ordered Rb0.5K1.5Po [P-4m2] / PBEsol+SOC (remark: doubtful) / hole mass (harmonic mean over directions) 1.774 m_e
MoB3 [R-3m], biaxially strained by +0.8% in the (0001) plane / PBEsol+DMFT / theoretical band gap 0.00 eV
RbSnTe2F [P21/m] / hybrid DFT (HSE06) / theoretical band gap 0.00 eV
ThNF [R-3m], biaxially strained by +1.5% in the (0001) plane / hybrid DFT (HSE06) / lattice constant a 4.057 Å / lattice constant c 20.05 Å / density 9.241 g/cm³ / mean distance to the nearest neighbour 2.422 Å / shortest distance from F to its first shell of neighbours 2.620 Å / longest distance from F to its first shell of neighbours 2.918 Å; vs experiment: unstrained ThNF (R-3m): a = 4.009, c = 20.229 Å
Fr2MoOBr5 [I4mm] / HLE17 / magnetic moment 0.11 μB per atom
Rh2CuZn3 [Cmmm], cell parameters taken from Rh2AgZn3 / DFT (r2SCAN) / density of states within about 0.2 eV of the Fermi level 0.177 states/eV per atom
K2Li2SeTe [P4mm], uniaxial strain ε = +1.2% along [110] / DFT-LDA (remark: without LO-TO splitting) / highest zone-center phonon 359 cm⁻¹
InScAl3N5 [R3m], +2.4% uniaxial strain along [0001] / DFT (PBEsol) (remark: without LO-TO splitting) / highest zone-center phonon 780 cm⁻¹
In3B2NP4 [R3m] / DFT (PBEsol) / formation energy 0.13 eV per atom
La2NiSn [R3m] / DFT (PBEsol) / volume 23.9 Å³ per atom
RbK2ScCl6 [R-3], uniaxial strain ε = +0.5% along [11-20] / DFT (PBEsol) / lowest optical phonon at the zone centre (negative if imaginary) 56.88 cm⁻¹ / mean electronic relative permittivity 2.604 / long-wavelength refractive index (mean over directions) 1.614
HfZrCrN3 [C2] / DFT (r2SCAN) / volume 11.1 Å³ per atom
WMo2O8 [P-3m1], biaxially strained by +3% in the (0001) plane / BEEF-vdW / density of states within about 0.4 eV of the Fermi level 0.323 states/eV per atom
TaNb2Au6Ga3 [Cmmm] / DFT (PBEsol) / volume 16.8 Å³ per atom
trigonal BaSi2 [P-3m1], biaxially strained by +0.75% in the (0001) plane / HSEsol / theoretical band gap 0.00 eV; vs experiment: unstrained BaSi2 (Pnma): band gap 1.24 eV (diffuse reflectance)
Fe5SiAs [P4/mmm], -1% biaxial strain in the (001) plane / DFT-LDA / magnetic moment 1.17 μB per atom
PNO [P3_2] / PBEsol+D3 / theoretical smallest direct gap 5.745 eV
Sc2Se3 [R-3c] / hybrid DFT (HSE06) / electron effective mass 0.97 electron masses
Lu3ScHf2C4 [C2] / DFT (PBEsol) / formation energy -0.54 eV per atom
Ga2NAs [P3m1] / DFT (r2SCAN) / lowest optical phonon at the zone centre (negative if imaginary) 52.49 cm⁻¹
moissanite-6H (SiC), under 7.5 GPa pressure / DFT (r2SCAN) / theoretical band gap 2.40 eV; vs experiment: SiC (6H, P63mc) at ambient pressure: band gap 3.02 eV
CdI2-type SiS2 [P-3m1], +1% uniaxial strain along [11-20], other dimensions held / PET-OMat-S+D3(BJ) (machine-learned potential) / energy relative to the unstrained cell 1.001 meV/atom / uniaxial stress, positive in tension 1.784 GPa
HfVCN [P-6m2] / DFT (PBEsol) / volume 10.1 Å³ per atom
VMoSe4 [P-6m2] / PBEsol+SOC / largest spin moment on one atom 0.846 μB / largest orbital moment on one atom, in size 0.003 μB
L12 Pt3Pb [Pm-3m] / PET-MAD-S 1.6 (machine-learned potential) / volume 17.3 Å³ per atom; vs experiment: volume 16.71 Å³/atom (diffraction)
Y3Au2Si [P4/mmm] / BLYP / volume 24.1 Å³ per atom
Na4LiInO4 [C2] / DFT (PBEsol) (remark: doubtful) / static dielectric constant 8.7
BaLaPt2Bi2 [P-3m1] / WC / theoretical band gap 0.00 eV
Zr2Mg3Ge [Pmm2] / HSE12s / density of states within about 0.2 eV of the Fermi level 0.447 states/eV per atom
Na2Mg2Si2O7 [P-31m] / DFT (PBEsol) (remark: without LO-TO splitting) / highest zone-center phonon 1076 cm⁻¹
ordered Hg0.75Zn0.25Te [Pm], uniaxial strain ∥ [100]: -3.6%, transverse dimensions constant / DFT (r2SCAN) / mean distance to the nearest neighbour 2.715 Å / shortest distance from Te to its first shell of neighbours 2.617 Å / longest distance from Te to its first shell of neighbours 2.837 Å
Cd3ZnSe3Te [Pm] / Stillinger-Weber (force field) / bulk modulus 55 GPa